Simulation summary

We ran vdW-DF-cx on A-lanthana (at 2 GPa) and found that its average volume per atom is 15.9 Å3/atom. Measurements on La2O3 (Ia-3) at ambient pressure find a volume of 18.62 Å³/atom (diffraction). We ran HSE03 on RbKMg2F6 in Fm-3m and found that its computed VBM–CBM gap is 9.27 eV. We ran GW (G₀W₀@PBE) on BaAlSiH in P3m1 (-0.8% uniaxial strain along [0001]) and found that its computed Eg^dir is 1.627 eV. We ran RPBE on Al (aluminum) in Fm-3m and found that its electronic DOS in a window of about ±0.2 eV centered on the Fermi energy is 0.413 states/eV per atom, its average electron speed at the Fermi level is 14.38 10⁵ m/s, its direction-averaged ωp is 12.48 eV and its direction-averaged ρλ is 5.008 10⁻¹⁶ Ω m². In the lab, it shows a plasma energy of 15.2 eV (from fit of measured dielectric function to free-electron model, optical) and a product of resistivity and mean free path of 7.6 10⁻¹⁶ Ω m² (single crystal, by Fuchs' model, residual resistivity against thickness). We ran DFT-r2SCAN on NiCu3 in P4/mmm and found that its resistivity–mean free path product in the basal plane is 6.596 10⁻¹⁶ Ω m² and its (ρλ)_c is 8.414 10⁻¹⁶ Ω m². When B2 AuZn (+1% uniaxial strain along [111]) is calculated with DFT-PBEsol, the length of lattice vector a is 3.133 Å, the density ρ is 14.17 g/cm³, the mean NN distance is 2.705 Å, the minimum first-shell distance around Au is 2.705 Å, the longest Au–neighbour distance in the first coordination sphere is 2.736 Å and the mean transverse normal strain is -0.292 %. Experimentally, unstrained AuZn (B2 (CsCl type), Pm-3m) has a = 3.146 Å. When C40 CrSi2 in P6222 is calculated with HSEsol, the computed VBM–CBM gap is 1.36 eV. Measurements on it find a band gap of 0.35 eV. When AlBP2 in R3m is calculated with HSE06@PBE, the computed Eg^dir is 2.371 eV.